Simulation summary

Crystal & Space group & Case & Theory & Remark & Result & lab value \\
\hline
ordered Ga₀.₅Al₀.₅Sb & Cm, #8 & strained +2.25% in shear between [100] and [010] & DFT (PBE) & - & hole effective mass (harmonic mean over directions) 0.080 m0; E_strain 1.126 meV/atom; shear stress 0.534 GPa & - \\
LaAlPAs & Pmm2, #25 & - & DFT (PBEsol) & doubtful: the gap is so narrow that the bands may be inverted & hole effective mass (harmonic mean over directions) 0.844 m0 & - \\
Sn₂O₃ & P2₁/c, #14 & at the lattice parameters of Pb₂O₃ & DFT (PBE) & - & hole effective mass (harmonic mean over directions) 1.589 m0 & - \\
wurtzite ZnS & P6₃mc, #186 & +3% [11̄00] uniaxial strain & GLLB-SC & - & hole effective mass (harmonic mean over directions) 0.550 m0 & unstrained ZnS (P63mc): hole mass = 0.49 m_e (in the basal plane, top) \\
Rb₂TeCl₃Br₃ & R3m, #160 & +4.5% [112̄0] uniaxial strain & DFT (PBEsol) & - & hole effective mass (harmonic mean over directions) 1.638 m0; E_strain 2.429 meV/atom; uniaxial stress σ (positive in tension) 0.518 GPa & - \\
NaCuH₂S₂ & Pccm, #49 & +1% biaxial (010) strain at constant perpendicular cell length & DFT (PBE) & doubtful & hole effective mass (harmonic mean over directions) 1.607 m0 & - \\
NbW₂ReSe₈ & Pmm2, #25 & - & GFN1-xTB (tight binding) & doubtful: it relaxed to a cell whose proportions differ from the given one's by over 8% & hole effective mass (harmonic mean over directions) 0.589 m0; GH 31.83 GPa; E_VRH 79.32 GPa & - \\
C5Si & P3m1 & +1.5% biaxial strain in the (0001) plane, other dimensions held & DFT (PBEsol) & - & hole effective mass (harmonic mean over directions) 0.519 m0; E_strain 7.753 meV/atom; avg. in-plane stress (+ = tension) 11.39 GPa & - \\
Ba₂CaAs₂ & Cmc2₁, #36 & +3.6% isotropic strain within the (001) plane & DFT (PBEsol) & - & hole effective mass (harmonic mean over directions) 0.643 m0; avg. in-plane stress (+ = tension) 1.750 GPa & - \\
SnSi7C8 & P3m1 & - & GLLB-SC & - & hole effective mass (harmonic mean over directions) 0.668 m0 & - \\
ordered In₀.₅Al₁.₅O₃ & R3, #146 & - & r2SCAN meta-GGA & - & hole effective mass (harmonic mean over directions) 2.121 m0 & - \\
Al₅Sb₄Bi & R3m, #160 & - & DFT (PBEsol) & - & hole effective mass (harmonic mean over directions) 0.135 m0 & - \\
ordered Hf₀.₅Zr₀.₅S₂ & Pc, #7 & - & DFT (PBE) & - & hole effective mass (harmonic mean over directions) 0.477 m0 & - \\
LiAg3Cl4 & C2/m & +1.5% biaxial strain in the (001) plane & DFT (PBE) & doubtful & hole effective mass (harmonic mean over directions) 1.004 m0 & - \\
Ga₄Al₄P₇Sb & Pm, #6 & - & r2SCAN meta-GGA & - & hole effective mass (harmonic mean over directions) 0.247 m0 & - \\
Mg2CdZnO4 & Pm & +0.8% biaxial strain in the (001) plane & revPBE+D3(BJ) & - & hole effective mass (harmonic mean over directions) 0.884 m0 & - \\
HfTiO4 & Pmc21 & +1.5% biaxial strain in the (100) plane & r2SCAN meta-GGA & - & hole effective mass (harmonic mean over directions) 3.411 m0; E_strain 4.053 meV/atom; avg. in-plane stress (+ = tension) 2.549 GPa & - \\
ScAlO₃ & Cm, #8 & -0.8% [100] uniaxial strain & DFT (PBEsol) & doubtful & hole effective mass (harmonic mean over directions) 1.663 m0 & - \\
RuO₄ & C2/c, #15 & +0.8% [001] uniaxial strain & rev-vdW-DF2 & doubtful & hole effective mass (harmonic mean over directions) 4.516 m0 & - \\
RbAg₃O₂ & P3̄m1, #164 & - & revPBE & - & hole effective mass (harmonic mean over directions) 0.882 m0 & - \\
Pb₂TiSnO₆ & Pmm2, #25 & -0.5% [100] uniaxial strain & DFT (PBE) & - & hole effective mass (harmonic mean over directions) 0.636 m0; E_strain 0.058 meV/atom; uniaxial stress σ (positive in tension) -0.211 GPa & - \\
BaTe2 & I4/mcm & +1% biaxial strain in the (001) plane & DFT (PBE) & - & hole effective mass (harmonic mean over directions) 0.386 m0; E_strain 1.415 meV/atom; avg. in-plane stress (+ = tension) 0.559 GPa & - \\
In₃GaAl₂N₆ & Cm, #8 & - & DFT (PBEsol) & - & hole effective mass (harmonic mean over directions) 0.340 m0 & - \\
MgZnSe2 & R3m & - & DFT (PBEsol) & - & hole effective mass (harmonic mean over directions) 0.299 m0; GH 19.94 GPa; E_VRH 53.40 GPa; C11 87.77 GPa; C12 40.85 GPa & - \\